First-principles data

[HSE] MgSn2Sb2 (Cmc21): density of states within about 0.2 eV of the Fermi energy = 0.161 states/eV per atom
[r2SCAN+D4] GaAlN₂ (Cm): calculated direct band gap = 3.475 eV
[HSE] Ta₂Ti₅ (I4/mmm): density of states within about 0.2 eV of the Fermi energy = 1.447 states/eV per atom
[r²SCAN] Sc₂LaSi₆ (P6/mmm) (remark: doubtful): density of states within about 0.2 eV of the Fermi energy = 0.468 states/eV per atom
[HSE] YScTi (I4mm): density of states within about 0.2 eV of the Fermi energy = 1.092 states/eV per atom, mean carrier speed at the Fermi energy = 2.842 10⁵ m/s
[BEEF-vdW] Lu₂NO (R-3m): ΔHf = -2.3 eV per atom
[GGA-PBEsol] IrAlO₄ (Cmmm): bulk resistivity at room temperature = 22 micro-ohm cm
[DFT-LDA] LiInTe₂ (P-3m1), external pressure of 2 GPa: wavenumber of the lowest-lying optical phonon at the Brillouin zone centre (negative if imaginary) = 97.01 cm-1
[GGA-PBEsol] AgSc4AlSe8 (P-42m) (remark: without LO-TO splitting): maximum zone-center phonon frequency (no LO-TO splitting) = 351 cm-1
[GW (G₀W₀@r2SCAN)] Al₄Se₄BrClI₂ (P1): calculated direct band gap = 3.960 eV
[HSE] CdInPS (R3m): volume = 26 Å3/atom
[LAK] CuAlSnSe4 (I-4), +2% biaxial strain in the (001) plane: volume = 27 Å3/atom
[DFT-LDA] AuZn₅ (P-62m), external pressure of 7.5 GPa: density of states within about 0.2 eV of the Fermi energy = 0.153 states/eV per atom
[r2SCAN+SOC] InAl₃N₂As₂ (P3m1): density of states within about 0.2 eV of the Fermi energy = 0.071 states/eV per atom
[GGA-PBEsol] TlGaPAs (R3m): wavenumber of the lowest-lying optical phonon at the Brillouin zone centre (negative if imaginary) = 28.12 cm-1
[r2SCAN+D3(BJ)] ε-InSe: lattice parameter a = 4.023 Å, c-axis lattice parameter = 16.89 Å, density = 5.439 g cm⁻³, average nearest-neighbour interatomic distance = 2.645 Å, minimum first-shell coordination distance d_min of In = 2.644 Å, maximum first-shell bond length around indium = 2.786 Å [experiment: a = 4.005, c = 16.64 Å (X-ray diffraction); InSe (phase not stated): density = 5.55 g/cm³]